## CuAgAu2In2Al2Te8 (C2)
LC-ωPBE results
volume: 29.7 Å³/atom

## scheelite-type CaMoO$_{4}$(1 0 1) surface, 14.2 Å film
DFT-HSE06 results
calculated smallest direct gap: 5.227 eV
observed: bulk CaMoO4 (I41/a): band gap = 4.76 eV (single crystal, optical absorption edge)

## K2PbSSe (P21/m)
PET-OMat-S (machine-learned potential) results
lowest optical phonon at the zone centre (negative if imaginary): 36.23 cm⁻¹

## Mn2Zn5, (001) film, about 10 Å thick ({11-23} on the underlying hexagonal axes)
DFT-r2SCAN results
remark: not the ground state
net magnetic moment: 1.12 μB/atom

## monoclinic Pd$_{3}$Ti$_{2}$ (#12), $\mathrm{Ag_{Ti}}$ defect, 1 in 12
r2SCAN+D3(BJ)-ATM results
remark: doubtful: it includes the strain energy of another functional's geometry
substitution energy: 0.91 eV

## Li2BrI (I-42d, no. 122), (110) facet, 10.7 Å film
r2SCAN+D4 results
ionization energy: 6.93 eV

## Na3PuO4 (Fmmm)
DFT-PBEsol results
calculated gap between filled and empty levels: 0.000 eV

## orthorhombic CoNb(0 0 1) surface (#62), 5.0 Å film
DFT-r2SCAN results
surface energy: 2.49 J/m2

## orthorhombic Mg$_{6}$S$_{5}$SeTe$_{2}$Zn$_{2}$ (#42)
LMBJ results
hole mass (harmonic mean over directions): 0.716 m_e

## orthorhombic IrMoO$_{5}$ (#38), $\mathrm{Nb_{Mo}}$ defect, 1 in 4
DFT-PBEsol results
remark: doubtful: the average over energy may be far from the value at the Fermi level itself, and can even change the other way
density of states within about 0.4 eV of the Fermi level: 0.269 states/eV per atom

## K2NiF4-type Ca2SiO4 (I4/mmm)
HSEsol results
calculated smallest direct gap: 6.856 eV

## tetragonal Ga$_{4}$Pt$_{3}$RuY$_{2}$ (#115), $\mathrm{V_{Ru}}$[0] defect, 40-atom cell
DFT-PBEsol results
density of states within about 0.4 eV of the Fermi level: 0.509 states/eV per atom

## CsAsH2 (Cm), (010) surface, 14.8 Å film
DFT (LDA) results
calculated smallest direct gap: 1.630 eV

## orthorhombic Cd$_{4}$Se$_{7}$TeZn$_{4}$ (#25), $\mathrm{Zn_{i}}$[0] defect, 32-atom cell, from the pure elements
DFT-PBEsol results
formation energy: 2.14 eV

## TiVO4 (Imm2), (010) surface, 7.5 Å film
DFT-PBEsol results
surface energy: 0.57 J/m2

## rhombohedral NiSi$_{2}$Sr(11$\bar{2}$0) surface (#160), 5.8 Å film
DFT-HSE06 results
remark: doubtful
work function: 3.36 eV